Computed values

Hg2Cd2S3Se (#123), cell parameters taken from Pb2Cd2S3Se; DFT (PBEsol); density of states within about 0.2 eV of the Fermi level 0.325 states/eV per atom
PtCu3Al6 (#156); HSE06 hybrid DFT; density of states within about 0.2 eV of the Fermi level 0.218 states/eV per atom
cubic perovskite LaCuO3, under 8 GPa; HSE12s; density of states within about 0.2 eV of the Fermi level 0.167 states/eV per atom
Mn2Ti2CSi2 (I4/mmm); DFT (PBEsol); density of states within about 0.2 eV of the Fermi level 0.738 states/eV per atom; spin polarisation near the Fermi level -8.23 %; shear modulus (Hill average) 106.0 GPa; Young's modulus (Hill average) 269.6 GPa; elastic constant C11 402.6 GPa; elastic constant C12 129.9 GPa
Pd2Cu2Sn (#12), +3% biaxial strain parallel to (001), zero out-of-plane strain; r2SCAN meta-GGA; density of states within about 0.2 eV of the Fermi level 0.387 states/eV per atom; energy relative to the unstrained cell 24.55 meV/atom; mean in-plane stress, positive in tension 8.422 GPa
antiperovskite Co4N, under 16 GPa; DFT (PBEsol); density of states within about 0.2 eV of the Fermi level 1.319 states/eV per atom; spin polarisation near the Fermi level -73.83 %; largest spin moment on one atom 1.868 μB; vs expt.: Co4N (Pm-3m): ordered moment 1.75 μB (film, for Co, 17 K, polarised neutron reflectivity at 0.5 T)
Au5Ag4Sb (P3m1); r2SCAN+SOC; density of states within about 0.2 eV of the Fermi level 0.258 states/eV per atom
Pd2Ge (P-62m), on the lattice of Ni2Ge; r2SCAN-L; density of states within about 0.2 eV of the Fermi level 0.194 states/eV per atom
ZrNb4 (C2/m); GAM; density of states within about 0.2 eV of the Fermi level 1.590 states/eV per atom
Ni7Ag (#225), cell parameters taken from Cu7Ag; HSE12 (remark: doubtful: the run may have ended in a false, metastable or unconverged electronic or spin state); density of states within about 0.2 eV of the Fermi level 0.314 states/eV per atom; spin polarisation near the Fermi level -28.69 %; largest spin moment on one atom 1.048 μB
PdAuBi2 (#164), under 2 GPa; r2SCAN meta-GGA; density of states within about 0.2 eV of the Fermi level 0.408 states/eV per atom; mean Fermi velocity 7.762 10⁵ m/s; shear modulus (Hill average) 23.21 GPa; Young's modulus (Hill average) 64.60 GPa; elastic constant C11 125.2 GPa; elastic constant C12 94.34 GPa
Ni3Zn3Ga2 (Pmmm); DFT (PBEsol); density of states within about 0.2 eV of the Fermi level 0.444 states/eV per atom; shear modulus (Hill average) 43.94 GPa; Young's modulus (Hill average) 120.0 GPa; Poisson's ratio (Hill average) 0.365; longitudinal speed of sound in a polycrystal 4.889 km/s; transverse speed of sound in a polycrystal 2.252 km/s
Zr2VAu (#123); DFT (PBEsol); density of states within about 0.2 eV of the Fermi level 1.152 states/eV per atom; mean Fermi velocity 2.942 10⁵ m/s; shear modulus (Hill average) 33.33 GPa; Young's modulus (Hill average) 92.62 GPa; elastic constant C11 170.7 GPa; elastic constant C12 133.7 GPa
PtAg7 (#225); r2SCAN meta-GGA; density of states within about 0.2 eV of the Fermi level 0.225 states/eV per atom
MgZrPd2 (#65), (100) in-plane biaxial strain of +4.5%; mBEEF; density of states within about 0.2 eV of the Fermi level 0.696 states/eV per atom
BaPdF5 (Immm), +1% biaxial strain in the (001) plane; DFT (PBEsol); density of states within about 0.2 eV of the Fermi level 0.089 states/eV per atom; energy relative to the unstrained cell 1.735 meV/atom; mean in-plane stress, positive in tension 1.535 GPa